According to LDA, CuAg<sub>3</sub>Si<sub>2</sub>Se<sub>6</sub> (space group P1) (at 1 GPa) has a V/N of 22.1 Å3/atom.
According to SevenNet-l3i5 (machine-learned potential), orthorhombic LaTaO<sub>4</sub> has a V/N of 14.0 Å3/atom. When it is measured, the volume is 13.63 Å³/atom (diffraction).
According to rSCAN, AlBP<sub>2</sub> (space group P3m1) (at 1.5 GPa) has a V/N of 15.7 Å3/atom.
At the PBEsol level, Ni6InSn5 (space group R32) shows a V/N of 16.8 Å3/atom.
At the PBEsol+D3(BJ) level, NaTlS (space group P3m1) shows a V/N of 24.9 Å3/atom.
At the MACE-MPA-0 (machine-learned potential) level, NiCu3In2 (space group P-3m1) (+1.2% biaxial strain in the (10-10) plane) shows a V/N of 14.9 Å3/atom.
At the r²SCAN+D3(BJ)-ATM level, SrGa<sub>2</sub>S<sub>4</sub> (space group I422) shows a V/N of 23.3 Å3/atom.
At the r²SCAN+D3(BJ) level, Y2Cl2I3Br (space group P1) shows a V/N of 39.0 Å3/atom.
At the r²SCAN level, RbY2InS4 (space group P-6m2) (+2% biaxial strain in the (11-20) plane) shows a V/N of 27.3 Å3/atom.
At the LDA level, Sn<sub>3</sub>STe<sub>3</sub>Se<sub>2</sub> (space group P1) shows a V/N of 26.6 Å3/atom.
According to HSE06, Ca<sub>4</sub>Bi<sub>6</sub>O<sub>13</sub> (space group Amm2) (at 5 GPa) has a V/N of 15.3 Å3/atom.
At the r²SCAN level, AuCuSn (space group Imm2) shows a V/N of 19.3 Å3/atom.